## Sc$_6$RhP$_2$ (space group P$\bar{6}$2m)
DFT (PBEsol) results
computed band-gap energy: 0.00 eV

## AuB$_3$ (space group P$\bar{6}$m2)
MS-B86bl results
computed band-gap energy: 0.00 eV

## Pb$_2$Bi$_2$STe$_4$ (space group R3m)
hybrid DFT (HSE06) results
computed band-gap energy: 0.56 eV

## RuScK₂O₆ (space group Amm2)
DFT (PBEsol) results
computed band-gap energy: 0.00 eV

## Li$_6$PO$_5$I (space group F$\bar{4}$3m)
hybrid DFT (HSE06) results
computed band-gap energy: 6.86 eV

## TaNO (space group C2/m)
DD-r2SCANH results
computed band-gap energy: 3.66 eV
measured: band gap = 2.03 eV (powder, optical)

## InSe$_3$ (space group P1)
HSE06+D3(BJ) results
computed band-gap energy: 1.44 eV

## ordered In$_{0.5}$Al$_{0.5}$N (space group R3m)
DD-r2SCANH results
computed band-gap energy: 2.04 eV
measured: In0.5Al0.5N (alloy, wurtzite, P63mc): optical gap = 2.56 eV (film, sputtered on sapphire, degenerate n-type 10^20-10^21 cm-3, Burstein-Moss shifted)

## ordered CdSe$_{0.5}$Te$_{0.5}$ (space group P4/nmm)
WC results
computed band-gap energy: 0.00 eV

## NiPt$_2$Au$_9$ (space group C2/m), +3% biaxial (001) strain at constant perpendicular cell length
hybrid DFT (HSE06) results
computed band-gap energy: 0.00 eV

## NaCaLaF$_6$ (space group P3), -2% biaxial strain parallel to (0001)
AM05 results
computed band-gap energy: 6.78 eV

## TiMo2RuN2 (space group Imm2)
HISS results
computed band-gap energy: 0.00 eV